{"compound": "CdPt3", "space_group": "#221", "method": "SCAN", "calculated VBM–CBM gap [eV]": 0.0}
{"compound": "Y2SiS", "space_group": "R-3m", "method": "HSEsol", "remark": "without LO-TO splitting", "top zone-centre optical mode [1/cm]": 339}
{"compound": "RuAl2", "space_group": "I4/mmm", "system": "+0.75% uniaxial strain along [001]", "method": "DFT (r2SCAN)", "cell parameter a [Å]": 3.116, "length of lattice vector c [Å]": 8.504, "volumetric mass density [g cm⁻³]": 6.234, "average nearest-neighbor distance [Å]": 2.583, "min. Al–1NN distance [Å]": 2.583, "longest Al bond length in the first coordination shell [Å]": 3.116, "expt.": "unstrained RuAl2 (Fddd): density 6.206 g/cm³ (X-ray)"}
{"compound": "GeInLa2", "space_group": "#225", "method": "DFT (r2SCAN)", "density of states within about 0.2 eV of the Fermi energy [states/eV per atom]": 0.729, "average band velocity magnitude at E_F [10⁵ m/s]": 4.421, "free-carrier plasma energy averaged over all directions [eV]": 4.170, "directionally averaged resistivity–mean free path product [10⁻¹⁶ Ω m²]": 18.35}
{"compound": "NaC2S2", "space_group": "C2/m", "method": "DFT (r2SCAN)", "ΔH_f [eV/atom]": -0.2}
{"compound": "wurtz-stannite Ag2CdS4Si", "system": "(010)-plane biaxial strain: -2.4%", "method": "hybrid DFT (HSE06)", "calculated direct gap E_g,dir [eV]": 2.232, "expt.": "unstrained Ag2CdS4Si (Pmn21): band gap 2.56 eV (powder, diffuse reflectance)"}
{"compound": "V6Mo", "space_group": "R-3", "system": "+1.5% biaxial strain in the (0001) plane", "method": "r²SCAN+rVV10", "calculated VBM–CBM gap [eV]": 0.0}
{"compound": "CdGa4Bi4Te", "space_group": "R3m", "system": "-1.5% biaxial strain in the (11-20) plane", "method": "DFT (PBEsol)", "frequency of the lowest Γ-point optical mode (negative values denote imaginary frequencies) [1/cm]": 20.05}
{"compound": "GeSi", "space_group": "#187", "system": "(0001)-plane biaxial strain: +0.5%", "method": "DFT (LDA)", "E_strain [meV atom⁻¹]": 0.661, "mean biaxial stress (tension positive) [GPa]": 1.038}
{"compound": "Mo3Pb", "space_group": "#223", "system": "with the lattice vectors of Mo3Sn", "method": "hybrid DFT (HSE06)", "density of states within about 0.2 eV of the Fermi energy [states/eV per atom]": 0.519}
{"compound": "Ag2TiZn", "space_group": "#139", "method": "DFT (PBEsol)", "K_0 [GPa]": 129}
{"compound": "PtTa", "space_group": "#129", "system": "(100)-plane biaxial strain: +1.5%", "method": "DFT (r2SCAN)", "density of states within about 0.2 eV of the Fermi energy [states/eV per atom]": 0.423, "average band velocity magnitude at E_F [10⁵ m/s]": 6.116, "E_strain [meV atom⁻¹]": 5.862, "mean biaxial stress (tension positive) [GPa]": 3.505}
{"compound": "Cd3Te4Zn", "space_group": "#156", "method": "TM", "average volume per atom [Å^3/atom]": 33}
{"compound": "MgHgSn2P4", "space_group": "I-4", "system": "-1.6% uniaxial strain along [001]", "method": "vdW-DF-cx", "calculated VBM–CBM gap [eV]": 0.5}
{"compound": "platinum monoboride (PtB)", "space_group": "#139", "method": "BEEF-vdW", "c-axis resistivity–mean free path product [10⁻¹⁶ Ω m²]": 56.70}
{"compound": "Cl4Po3Te", "space_group": "#8", "method": "DFT (LDA)", "remark": "doubtful: it relaxed to a cell whose proportions differ from the given one's by over 8%", "average volume per atom [Å^3/atom]": 28}
{"compound": "Fe4HfSi3", "space_group": "#123", "system": "(001)-plane biaxial strain: -2%", "method": "DFT (PBEsol)", "average volume per atom [Å^3/atom]": 11}
{"compound": "As4Ga5P", "space_group": "#119", "system": "(001)-plane biaxial strain: -0.8%", "method": "hybrid DFT (HSE06)", "cell parameter a [Å]": 3.955, "length of lattice vector c [Å]": 28.39, "volumetric mass density [g cm⁻³]": 5.081, "average nearest-neighbor distance [Å]": 2.428, "min. Ga–1NN distance [Å]": 2.389, "longest Ga bond length in the first coordination shell [Å]": 2.446}
{"compound": "AgInCl3Br", "space_group": "P1", "method": "SevenNet-0+D3(BJ) (machine-learned potential)", "frequency of the lowest Γ-point optical mode (negative values denote imaginary frequencies) [1/cm]": 30.36}
{"compound": "GaOPSr", "space_group": "#156", "method": "PBEsol+D3", "hole effective mass m_h* harmonically averaged over directions [m_0]": 0.256}
{"compound": "MgMoSe4", "space_group": "#13", "method": "WC", "ΔH_f [eV/atom]": -0.5}
{"compound": "Re4ScTi", "space_group": "#216", "method": "SOGGA", "ΔH_f [eV/atom]": -0.2}
{"compound": "HfPtSi", "space_group": "#189", "method": "DFT (r2SCAN)", "remark": "without LO-TO splitting", "top zone-centre optical mode [1/cm]": 385}
{"compound": "As2Cd2CuO8", "space_group": "#2", "method": "r²SCAN+D3(BJ)", "highest spin moment of any atom [Bohr magnetons]": 0.695}